Simulation summary

With r2SCAN+D3(BJ), we obtain for tetragonal Mg8Bi(001) surface [#139] (8.9 Å slab) a calculated band gap of 0.0 eV.

With r2SCAN, we obtain for the (100) surface of HfMoGe [Pnma] (13.9 Å film) a calculated band gap of 0.0 eV.

With HSE06, we obtain for orthorhombic Mn3P(001) surface [#63] (6.9 Å slab) (remark: not the ground state) a calculated band gap of 0.0 eV. Measurements on bulk Mn3P (I-4) find a band gap of 0 eV (a metal, no gap).

With HSE12s, we obtain for orthorhombic Ru5PdGa6(001) surface [#71] (6.4 Å slab) a calculated band gap of 0.0 eV.

Calculations on tetragonal CaLa2ThN4(100) surface [#139] (12.8 Å slab) with HSE06 yield a calculated band gap of 1.7 eV.

Calculations on tetragonal YVSe4 [#88] with PBEsol (remark: doubtful: the gap is so narrow that the bands may be crossed or inverted) yield a calculated band gap of 0.1 eV.

With HSE06, we obtain for orthorhombic ordered Ta0.5Nb1.5C(100) surface [#31] (4.6 Å slab) a calculated band gap of 0.0 eV.

With LDA, we obtain for monoclinic In6Ga2Bi(010) surface [#12] (9.4 Å slab) a calculated band gap of 0.0 eV.

With HISS, we obtain for a (001) film of ZrGe3 (about 10 Å thick, with Y for the outermost Zr) a calculated band gap of 0.0 eV.

Calculations on AuHgS [C2/m] with evGW0@r2SCAN yield a calculated band gap of 1.4 eV.

Calculations on monoclinic Sc6GeSe2S3 [#12] with HSEsol yield a calculated band gap of 0.0 eV.

With N12-SX, we obtain for Ga2AlP2Sb [Cm] a calculated band gap of 1.6 eV.